crystal & space group & system & method & remark & result & experiment \\
\hline
Ga2SbP & P-4m2 & - & PBEsol+D3 & - & theoretical band gap 0.19 eV & - \\
PtPdSi$_{2}$ & No. 11 & - & DFT-PBEsol & - & mean density of states in a window of roughly ±0.4 eV centred on E$_{F}$ 0.252 states/eV per atom & - \\
3R-tungsten disulfide & - & two-dimensional (2D) nanosheet, 2 layers & r2SCAN+D3(BJ) & - & energy of cleavage 0.47 J m⁻² & - \\
ordered In$_{0.25}$Ga$_{0.75}$S & - & two-dimensional (2D) nanosheet & DFT-PBEsol & - & mean nearest-neighbor separation 2.365 Å; thickness d from the bottommost to the topmost atom 4.908 Å; lattice parameter a 3.641 Å; cell length b 6.319 Å; In–neighbour distance averaged over the 4 closest atoms 2.511 Å; Ga–neighbour distance averaged over the 4 closest atoms 2.395 Å & - \\
Li$_{3}$AlGa$_{2}$S$_{6}$ & No. 5 & two-dimensional (2D) nanosheet, 3 layers & PET-OMat-S+D3(BJ) (machine-learned potential) & - & energy of cleavage 0.37 J m⁻² & - \\
YCu & Pm-3m & - & DFT-r2SCAN & - & lattice parameter a 3.463 Å & a = 3.476 Å (CsCl type, 298 K) \\
rosiaite-type calcium metaantimonate & - & (11$\bar{2}$0) slab, 5.3 Å film & DFT-PBE & - & electron affinity (EA) 4.75 eV & - \\
FePtNi & P3m1 & - & SevenNet-l3i5 (machine-learned potential) & without LO-TO splitting & highest-frequency Γ mode without LO–TO splitting 327 cm⁻¹ & - \\
lanthanum aluminate & No. 74 & Zn at the Al position, 12.5% Zn & HSEsol & - & theoretical largest spacing between adjacent energy levels near the Fermi level 4.666 eV; theoretical HOMO-LUMO energy gap ΔE$_{HL}$ 0.000 eV; total spin moment per cell 0.999 Bohr magnetons; maximum site-projected spin moment 0.088 Bohr magnetons & undoped LaAlO3 (R-3c): band gap = 5.6 eV (single crystal, optical measurement) \\
4H-silver & No. 194 & (0001) slab, 4.7 Å film & DFT-PBE & doubtful: it includes the strain energy of another functional's geometry & specific surface energy 0.68 J m⁻² & Ag (Fm-3m): mean surface energy = 1.14 J/m² (crystal-vapour) \\
zincblende gallium antimonide & - & - & DFT-PBEsol & - & B$_{0}$ 51 GPa & bulk modulus = 56 GPa (zincblende) \\
ordered Ga$_{0.5}$Al$_{0.5}$N & No. 160 & (11$\bar{2}$0) slab, 6.3 Å film & DFT-r2SCAN & - & ionization potential 5.90 eV & - \\
nickel tungstate & No. 13 & (001) slab, 7.3 Å film & PBEsol+U & not the ground state; doubtful: it includes the strain energy of another functional's geometry & specific surface energy 1.54 J m⁻² & - \\
HfTiGe2Si2 & F222 & (110) surface, 6.5 Å film & DFT-PBEsol & - & mean nearest-neighbor separation 2.504 Å; slab thickness between the outermost nuclei 6.089 Å; minimum nearest-neighbour distance 2.424 Å & - \\
TiSiO4 & C2 & - & DFT-PBEsol & - & lattice parameter a 5.593 Å; cell length b 9.686 Å; lattice constant c 9.082 Å; conventional unit-cell parameter β 90.00 deg & - \\
HfSnS$_{4}$ & No. 74 & P at the S position (next to 1 Hf and 2 Sn), 1 in 16 & WC & - & total spin moment per cell 1 Bohr magnetons; maximum site-projected spin moment 0.635 Bohr magnetons & - \\
ordered Mg$_{0.5}$Zn$_{0.5}$Te & No. 115 & - & SevenNet-l3i5 (machine-learned potential) & - & mean atomic volume 32.1 Å³/atom & - \\
α-quartz silica & No. 154 & Ge at the Si position, 1 in 9 & HSE06@PBE & - & theoretical largest spacing between adjacent energy levels near the Fermi level 7.356 eV; theoretical HOMO-LUMO energy gap ΔE$_{HL}$ 7.356 eV & undoped SiO2 (quartz, P3121): band gap = 9.0 eV (approximate) \\
bismuth sulfoiodide & No. 62 & (010) slab, 4.2 Å film & HSE06@PBE & - & electron affinity (EA) 4.23 eV & BiSI (Pnma): electron affinity = 4.3 eV (film, nanostructure, UPS ionisation energy minus optical gap) \\
AlSb & P3m1 & neutral Sb vacancy, under +1% of biaxial strain in the (0001) plane, 36-atom cell, Al-rich & SCAN & doubtful: it includes the strain energy of another functional's geometry & formation enthalpy 3.72 eV & - \\
LaC2 & - & (110) film, about 14 Å thick, with Sr for the outermost La & DFT-PBE & - & mean nearest-neighbor separation 1.736 Å; thickness d from the bottommost to the topmost atom 11.31 Å; nearest-neighbour separation between a substitutional atom and the host film 2.657 Å & - \\
TiNbRu$_{2}$ & No. 123 & (110) slab, 6.5 Å film & PET-OMat-S (machine-learned potential) & - & specific surface energy 2.28 J m⁻² & - \\
CaMgO$_{4}$ & No. 14 & (001) slab, 7.7 Å film & DFT-PBEsol & - & electron affinity (EA) 1.58 eV & - \\
Zn$_{3}$SeTe$_{2}$ & No. 156 & neutral interstitial O atom, 36-atom cell & DFT-PBEsol & - & maximum host-atom displacement Δr$_{max}$ 0.559 Å & - \\